First-principles data

Formula  Space group  System  experiment  Functional  Remark  Result
monoclinic Li2CaGeSO3  Cm  antimony on the germanium site (Sb_Ge), 1/4 substitution  -  PBEsol  -  net spin magnetisation per cell 0.999 Bohr magnetons; highest spin magnetic moment among all atomic sites 0.190 Bohr magnetons
orthorhombic copper disulphide  Pnnm  -  -  PBE  -  electronic DOS in a window of about ±0.4 eV centered on the Fermi energy 0.437 states/eV per atom
fcc palladium  -  neutral interstitial hydrogen atom (H_i), vs. pure elements, 27 atoms/cell  -  PBE  doubtful: it includes the strain energy of another functional's geometry  formation enthalpy 0.09 eV
In2TeSe  P3m1  sheet, 3 layers  -  PET-MAD-S 1.6+D3(BJ) (machine-learned potential)  -  cleavage energy 0.30 J/m²
monoclinic BiSb3Se2Te4  Cm  -  -  MACE-MPA-0+D3(BJ) (machine-learned potential)  -  enthalpy of formation -0.24 eV/atom
cubic Laves phase HfZn2  -  neutral interstitial boron atom (B_i), supercell size: 24 atoms  -  r²SCAN  -  maximum host-atom displacement 0.530 Å
trigonal Na4TeSeO6  P3  -  -  PBE  doubtful: it includes the strain energy of another functional's geometry  enthalpy of formation -1.42 eV/atom
trigonal Sn3CGe2(11-20) slab  P3m1  6.1-Å-thick slab  -  r²SCAN  -  surface energy 0.47 J/m²
hexagonal indium(II) telluride  P63/mmc  ultrathin sheet, 3-layer slab  InTe (P63/mmc): band gap 2.1 eV (film, 1 layer, scanning tunnelling spectroscopy)  HSE06@PBE  -  calculated band-gap energy 1.11 eV
tetragonal Cu2TlS2(101) slab  I4/mmm  3.6-Å-thick slab  -  PET-OMat-S (machine-learned potential)  -  surface energy 0.28 J/m²
triclinic ordered Sn0.125Si0.375Ge0.5  P1  carbon on the germanium site (C_Ge) (site 1 of 4), 1/16 substitution  -  r²SCAN  -  substitutional energy 1.97 eV
tetragonal MgPbO2  P4/nmm  neutral magnesium-on-lead antisite defect (Mg_Pb), supercell size: 32 atoms  -  HSE06@PBE  -  calculated widest band gap in the vicinity of the Fermi level 3.129 eV; calculated highest occupied to lowest unoccupied eigenvalue gap 3.129 eV
monoclinic Ta5NbN3  Cm  -  -  PBEsol  -  mean bond length at the Nb site for 3-fold coordination 2.153 Å; mean bond length at the Ta site for 3-fold coordination 2.145 Å
cubic NaAg2  Fd-3m  titanium on the sodium site (Ti_Na), 1/8 substitution  -  PBE  -  electronic DOS in a window of about ±0.4 eV centered on the Fermi energy 0.507 states/eV per atom
orthorhombic CsAuIBr2  Fmmm  -  -  PBEsol  doubtful  ΔE_mix vs. I4/mmm CsAuBr3 and I4/mmm CsAuI3 1.207 meV/atom
monoclinic ordered Ge0.1Si0.9  Cm  neutral germanium-on-silicon antisite defect (Ge_Si) (site 1 of 9), supercell size: 30 atoms  -  PBE  doubtful: the k-points may have missed a band edge, or a crossing of bands  calculated widest band gap in the vicinity of the Fermi level 0.712 eV; calculated highest occupied to lowest unoccupied eigenvalue gap 0.712 eV
W5Ge3  P63/mcm  neutral W vacancy (8-fold site), 32-atom cell, Ge-rich  -  LDA  doubtful: it includes the strain energy of another functional's geometry  formation enthalpy -0.79 eV
hexagonal TlBi2(11-20) slab  P6/mmm  14.4-Å-thick slab  -  r²SCAN  -  work function 3.89 eV
rhombohedral Li2TaNbO6  R3  -  -  PET-MAD-S 1.6 (machine-learned potential)  -  cell volume per atom 10.5 Å³ per atom
rhombohedral ScIn3O6  R3  -  -  SevenNet-0 (machine-learned potential)  -  cell volume per atom 13.0 Å³ per atom
InGa2Al3As6  Cm  -  -  PBE+D4  -  cell volume per atom 23.8 Å³ per atom
tetragonal yttrium(III) oxide(001) slab  P-421c  5.9-Å-thick slab  Y2O3 (Ia-3): electron affinity 1.84 eV  optB88-vdW  -  electron affinity (EA) 1.39 eV
cubic Ag2O  Pn-3m  (111) surface, 8.1 Å film  -  PBE+D3(BJ)  doubtful: it includes the strain energy of another functional's geometry  surface energy 0.75 J/m²
orthorhombic ordered W0.75Mo0.25Si2  Immm  -  -  PET-MAD-S 1.6 (machine-learned potential)  -  lowest ω_opt(Γ) (< 0 if imaginary) 167.7 cm^-1